First-principles data

Crystal  Space group  Case  Method  Remark  Result  experiment
Hf$_2$N$_4$NbZr  P4/mmm, no. 123  -  SevenNet-0 (machine-learned potential)  -  elastic constant C44 57.45 GPa; Poisson's ratio (Hill average) 0.355; longitudinal speed of sound in a polycrystal 6.235 km/s; transverse speed of sound in a polycrystal 2.954 km/s; elastic Debye temperature 435.3 K  -
CuIn  P6$_3$/mmc, no. 194  uniaxial strain ∥ [1$\bar{1}$00]: -3%  DFT-HSE06  -  theoretical band gap 0.00 eV  -
ordered In$_{0.5}$Ga$_{0.5}$P  Cmmm, no. 65  P = 6 GPa  DFT-r2SCAN  -  lowest optical phonon at the zone centre (negative if imaginary) -31.54 cm⁻¹; mean electronic relative permittivity 8.664; long-wavelength refractive index (mean over directions) 2.943  -
AsPdY  P6$_3$mc, no. 186  -  r2SCAN+rVV10  -  energy of formation -1.31 eV/atom  -
Al$_4$MoTi$_3$  C2, no. 5  -  MACE-MPA-0 (machine-learned potential)  -  energy of formation -0.32 eV/atom  -
Be2ScWS3O3  P1  -  DFT-r2SCAN  doubtful: a missing or small moment may come from starting with too little spin, or none  density of states within about 0.2 eV of the Fermi level 0.422 states/eV per atom  -
InKO$_2$  P6$_3$/mmc, no. 194  -  optPBE-vdW  without LO-TO splitting  top optical phonon 484 cm-1  -
Ba2SbAsO7  Imma  -  SevenNet-l3i5 (machine-learned potential)  -  shear modulus (Hill average) 72.25 GPa; Young's modulus (Hill average) 180.8 GPa; highest zone-centre vibration of the computed cell 712.5 cm⁻¹; Poisson's ratio (Hill average) 0.251; longitudinal speed of sound in a polycrystal 5.986 km/s; transverse speed of sound in a polycrystal 3.451 km/s  -
Br$_2$CaHg  R$\bar{3}$m, no. 166  -  WC  -  volume 36.4 Å³/atom  -
AgAuIn$_3$Sn  Pmm2, no. 25  P = 3 GPa  DFT-r2SCAN  -  density of states within about 0.2 eV of the Fermi level 0.344 states/eV per atom  -
Cl$_6$CsHgIn  P312, no. 149  -  HSE12  -  theoretical smallest direct gap 4.642 eV  -
Tl2CaGeS4  I-42m  -  DFT-r2SCAN  -  density 5.227 g/cm³; mean distance to the nearest neighbour 2.542 Å; lattice constant a 7.753 Å; lattice constant c 6.868 Å; mean distance from the Ca site to its 4 nearest neighbours 2.754 Å  -
Y3LuCo4  Cm  at 5 GPa  HSEsol  doubtful: it relaxed to a cell whose proportions differ from the given one's by over 8%  volume 17.8 Å³/atom  -
GeTa  I4$_1$md, no. 109  keeping the TaP lattice  DFT-HSE06  without LO-TO splitting  top optical phonon 321 cm-1  -
Na2HgTe2  I4/mmm  -  HSEsol  -  theoretical band gap 1.55 eV  -
Cd$_5$PbSe$_6$  C2/m, no. 12  -  DFT-r2SCAN  -  shear modulus (Hill average) 29.99 GPa; Young's modulus (Hill average) 77.92 GPa; highest zone-centre vibration of the computed cell 168.3 cm⁻¹; energy of mixing from PbSe and CdSe in the Fm-3m structure -3.33 meV/atom; Poisson's ratio (Hill average) 0.299; longitudinal speed of sound in a polycrystal 3.818 km/s  -
K2NiF4-type dicalcium silicate  -  biaxially strained by -1% in the (100) plane  DFT-HSE06  without LO-TO splitting  top optical phonon 779 cm-1  -
Cl$_6$GeNa$_2$Sn  R3, no. 146  uniaxial strain ∥ [1$\bar{1}$00]: -0.5%  PBEsol0  -  theoretical band gap 5.25 eV  -
Y3GaO  Pm-3m  -  DFT-PBEsol  -  lowest optical phonon at the zone centre (negative if imaginary) 106.9 cm⁻¹; electron-phonon coupling constant λ 0.357; electrons' mean free path at 300 K 6.599 nm  -
H₂AlCl₅  P1  -  PET-OMAD-S+D3(BJ) (machine-learned potential)  -  lowest optical phonon at the zone centre (negative if imaginary) 49.10 cm⁻¹  -
Ag$_5$Cu$_3$  P4/mmm, no. 123  ε = +1.5% along [110], all other strain components zero  DFT-PBEsol  without LO-TO splitting  top optical phonon 226 cm-1  -
CaSe$_3$Sr$_2$  P$\bar{3}$m1, no. 164  -  DFT (LDA)  -  volume 27.3 Å³/atom  -
Co$_2$FeNiZr$_8$  P422, no. 89  -  DFT-HSE06  -  theoretical band gap 0.00 eV  -
Ag2ZnSnS4  Pc  -  DFT-PBEsol  -  hole mass (harmonic mean over directions) 0.246 m_e; shear modulus (Hill average) 18.84 GPa; Young's modulus (Hill average) 51.54 GPa; Poisson's ratio (Hill average) 0.368; longitudinal speed of sound in a polycrystal 4.287 km/s  -
Ni$_2$ScSi  P6$_3$/mmc, no. 194  -  DFT-PBEsol  -  density of states within about 0.2 eV of the Fermi level 0.519 states/eV per atom; shear modulus (Hill average) 77.65 GPa; Young's modulus (Hill average) 199.1 GPa; elastic constant C11 295.3 GPa; elastic constant C12 125.2 GPa; elastic constant C13 86.12 GPa  -
Al$_5$AsGaN$_5$  Cm, no. 8  -  DFT-HSE06  -  energy of formation -0.98 eV/atom  -
Al$_4$GaIn$_3$La$_2$  Amm2, no. 38  -  DFT-HSE06  -  density of states within about 0.4 eV of the Fermi level 0.413 states/eV per atom; highest zone-centre vibration of the computed cell 277.9 cm⁻¹; energy of mixing from LaGa2Al2 and LaIn2Al2 in the I4/mmm structure 1.066 meV/atom  -
Ca2HgPb  Fm-3m  -  DFT-HSE06  -  lowest optical phonon at the zone centre (negative if imaginary) 45.79 cm⁻¹  -
RhY  P2$_1$/m, no. 11  -  DFT-HSE06  -  volume 20.9 Å³/atom  RhY (Pm-3m): volume 19.77 Å³/atom (diffraction)
Cl$_6$CsIn$_2$K  R3, no. 146  -  DFT-PBEsol  -  hole mass (harmonic mean over directions) 1.042 m_e; shear modulus (Hill average) 5.36 GPa; Young's modulus (Hill average) 14.69 GPa; elastic constant C11 29.93 GPa; elastic constant C12 17.50 GPa; elastic constant C13 14.43 GPa  -
InGaAlAs3  Cc  -  GFN1-xTB (tight binding)  without LO-TO splitting  top optical phonon 378 cm-1  -
CoNb$_4$  I4/m, no. 87  keeping the Nb$_4$Rh lattice  DFT (LDA)  -  theoretical band gap 0.00 eV  -